Calculated properties

r2SCAN meta-GGA run on InAlNSb (P3m1, #156), neutral indium-site vacancy, 36-atom simulation cell finished: DOS near EF (about ±0.4 eV) = 0.181 states/eV per atom
DFT (PBEsol) run on EuTa₂O₆ (P4/mmm, #123), neutral lithium interstitial, 36-atom simulation cell finished: max. displacement of host atoms = 0.229 angstrom
rVV10 run on InGa3Te3S (P3m1), neutral Te vacancy (site 2 of 3), 32-atom cell finished: calculated HOMO-LUMO energy gap ΔEHL = 0.153 eV
HSE06 hybrid DFT run on CrAsTe (P2₁3, #198), (0 0 1) surface plane, slab thickness = 9.4 Å finished: calculated energy band gap = 0.68 eV
GAM run on RbZn₄P₃ (R3̄m, #166), neutral zinc-site vacancy (4-fold site), 32-atom supercell, referenced to the pure elements (remark: doubtful: it includes the strain energy of another functional's geometry) finished: formation enthalpy = 0.87 eV
r²SCAN+SOC run on Ge₂SnTe₄ (C2/m, #12), (1 1 0) surface plane, slab thickness = 11.6 Å (remark: doubtful: it includes the strain energy of another functional's geometry) finished: specific surface energy = 0.17 J/m2
r²SCAN+rVV10 run on Y5RhPd4 (P4/mmm), (101) surface, 13.5 Å film finished: DOS near EF (about ±0.2 eV) = 0.523 states/eV per atom
PET-OMat-S (machine-learned potential) run on HfRhSn (P-62c), neutral Sn-on-Rh antisite (9-fold site), 36-atom cell, from the pure elements finished: formation enthalpy = 3.67 eV
SevenNet-l3i5 (machine-learned potential) run on ordered RbInSe₁.₅S₀.₅ (Pm, #6) finished: polycrystalline shear modulus in the Voigt-Reuss-Hill approximation = 14.46 GPa, E_Hill = 37.80 GPa, highest Γ-point phonon frequency of the simulation cell = 206.9 cm^-1, ΔE_mix vs. R3̄m RbInS₂ and R3̄m RbInSe₂ = 6.604 meV/atom, ν_VRH = 0.307, longitudinal sound velocity vl (polycrystalline) = 3.285 km s⁻¹
DFT (PBEsol) run on Zr₂PtNiGe₄ (Pm, #6) finished: unit cell dimension a = 5.621 angstrom, unit-cell parameter b = 3.792 angstrom, lattice constant c = 6.380 angstrom
r2SCAN meta-GGA run on Ba4Ta2O9 (P63/m), P substituting for O (4-fold site), 1 in 18 (remark: doubtful: differences from other cells or methods may come from unequal k-meshes, smearings or other settings) finished: highest spin moment of any atom = 0.508 μ_B
r2SCAN meta-GGA run on Sn6As2Se3S (P-1), neutral Se vacancy (site 2 of 2), 36-atom cell finished: DOS near EF (about ±0.4 eV) = 0.302 states/eV per atom
r2SCAN meta-GGA run on GaAlS₂Se (Cm, #8), neutral antisite gallium on the aluminum sublattice, 30-atom supercell, referenced to the pure elements finished: formation enthalpy = 0.99 eV
HSE06 hybrid DFT run on CmAs (Fm3̄m, #225), (0 0 1) surface plane, slab thickness = 11.6 Å finished: work function φ = 3.90 eV
mBJ run on ordered Mg₀.₅Cd₀.₅S (P4̄m2, #115), substitutional gold impurity at the magnesium site, substituted fraction x = 1/8 finished: total spin magnetic moment of the cell = 1 μ_B, highest spin moment of any atom = 0.337 μ_B
r²SCAN+rVV10 run on NiSbO₂ (C222₁, #20), neutral antimony-site vacancy, 32-atom simulation cell (remark: doubtful: the average over energy may be far from the value at the Fermi level itself, and can even change the other way) finished: DOS near EF (about ±0.4 eV) = 0.120 states/eV per atom, spin polarization around the Fermi energy = -92.64 %
HSE06 hybrid DFT run on WCrB (Pnma, #62), (0 0 1) surface plane, slab thickness = 10.6 Å finished: work function φ = 4.50 eV
WC run on InGa₂As₂Sb (Cm, #8), (0 1 0) surface plane, slab thickness = 8.4 Å finished: conduction band minimum below the vacuum level = 3.78 eV
HSE12s run on AgPbI₃ (Cmc2₁, #36), freestanding sheet, 2 monolayers finished: calculated energy band gap = 3.17 eV
r2SCAN meta-GGA run on Au₃Ag₄Sn₂ (C2/m, #12), neutral gold-site vacancy (next to 8 Ag and 4 Sn), 36-atom simulation cell finished: average outward displacement of the defect's nearest neighbors = -0.035 angstrom, max. displacement of host atoms = 0.111 angstrom
r²SCAN+rVV10 run on Na₂MoO₄ (Fddd, #70), substitutional chromium impurity at the molybdenum site, substituted fraction x = 1/4 finished: substitutional energy = 0.92 eV
HSE06+D3(BJ) run on Zr4Se2TeS5 (Cm) finished: calculated energy band gap = 0.94 eV
r2SCAN meta-GGA run on La₂Cu₉Mn₃P₇ (P6̄, #174), substitutional tellurium impurity at the phosphorus site (next to 3 Cu and 6 Mn), substituted fraction x = 1/14 (remark: not the ground state) finished: substitutional energy = 1.21 eV
DFT (PBEsol) run on SrNiAl2 (R3m), (11-20) surface, 4.2 Å film finished: work function φ = 3.70 eV
DFT (PBEsol) run on zircon-type EuCrO₄ finished: volume = 14.0 Å3/atom [expt.: volume 13.76 Å³/atom (diffraction)]
r2SCAN meta-GGA run on Mn₄Co₅Ni (P4/mmm, #123) finished: DOS near EF (about ±0.4 eV) = 0.827 states/eV per atom, spin polarization around the Fermi energy = 14.33 %, highest spin moment of any atom = 3.283 μ_B
HSE06 hybrid DFT run on NaLa₂IrO₆ (P2₁/c, #14), neutral oxygen-site vacancy (site 3 of 3), 40-atom simulation cell finished: calculated maximum bandgap in the neighbourhood of the Fermi energy = 1.705 eV, calculated HOMO-LUMO energy gap ΔEHL = 0.631 eV, total spin magnetic moment of the cell = 6 μ_B, highest spin moment of any atom = 1.048 μ_B
r2SCAN meta-GGA run on Nb₅VIrAu (Pmm2, #25) finished: mass per unit volume = 11.16 g/cm^3, average nearest-neighbor distance ⟨dNN⟩ = 2.590 angstrom, unit cell dimension a = 5.135 angstrom, unit-cell parameter b = 5.136 angstrom, lattice constant c = 5.104 angstrom, average distance d_avg from V to the 14 nearest atoms = 2.972 angstrom
DFT (PBEsol) run on PtNi₂ (C2/m, #12) finished: DOS near EF (about ±0.2 eV) = 1.562 states/eV per atom, spin polarization around the Fermi energy = -62.02 %, highest spin moment of any atom = 0.704 μ_B
SevenNet-l3i5 (machine-learned potential) run on ordered In₀.₂₅Ga₀.₇₅P₀.₇₅As₀.₂₅ (R3m, #160), (112̄0) surface plane, slab thickness = 9.9 Å finished: specific surface energy = 0.49 J/m2
r2SCAN meta-GGA run on Li₈N₂Te (I4₁md, #109), substitutional selenium impurity at the nitrogen site, substituted fraction x = 1/8 finished: substitutional energy = -0.03 eV
r2SCAN meta-GGA run on Ti₃VC₂Sb₂ (P3m1, #156), (112̄0) surface plane, slab thickness = 8.0 Å finished: work function φ = 4.15 eV